Simulation summary

GW (G0W0 from PBEsol) run on Ge1 Si11 in Cm, no. 8, (001) in-plane biaxial strain of +3.6% finished: calculated smallest direct gap = 1.077 eV
PBE run on N5 Ta1 Ti4 in P-6m2, no. 187 finished: calculated band gap = 0.00 eV
SevenNet-0+D3(BJ) (machine-learned potential) run on Cd4 O8 Si1 Sn1 in F-43m, no. 216 finished: volume = 13.1 Å³/atom
r²SCAN run on Nb2O5 (diniobium pentoxide) in Pbam, no. 55, -0.5% [010] uniaxial strain (remark: doubtful: two programs disagree under PBEsol) finished: hole mass (harmonic mean over directions) = 4.128 m_e
MACE-MPA-0 (machine-learned potential) run on Ge3 Si2 Sn1 in P3m1, no. 156, -1% [1-100] uniaxial strain finished: volume = 24.1 Å³/atom
PBEsol run on Al2 In3 P4 Sb1 in Cm, no. 8 finished: volume = 24.9 Å³/atom
r²SCAN run on Nb1 S2 Se2 Ta1, nanosheet, +2% uniaxial strain along the shortest lattice vector finished: calculated band gap = 0.00 eV
PET-OMat-S (machine-learned potential) run on InGaO3 II, (11-20) in-plane biaxial strain of -3% finished: volume = 11.7 Å³/atom; vs measured: unstrained InGaO3 (P63/mmc): volume 11.42 Å³/atom (diffraction)
PBEsol run on Zr3Mo2N5 in R-3m finished: energy of formation = -1.30 eV/atom
LDA run on B3 N6 Sc2 Y1 in C2, no. 5 (remark: doubtful) finished: hole mass (harmonic mean over directions) = 2.013 m_e
PBE run on Au3In4Sn2 in P-3m1, P-3m1 order with 67% unlike pairs (remark: doubtful: it includes the strain energy of another functional's geometry) finished: energy relative to the P3m1 order = -0.084 meV/atom
LDA run on ordered W0.5Mo0.5N in Pmm2, no. 25 finished: lattice constant a = 2.829 Å, lattice constant b = 2.832 Å, lattice constant c = 4.910 Å, density = 12.99 g/cm³, mean distance to the nearest neighbour = 2.149 Å, shortest distance from N to its first shell of neighbours = 2.137 Å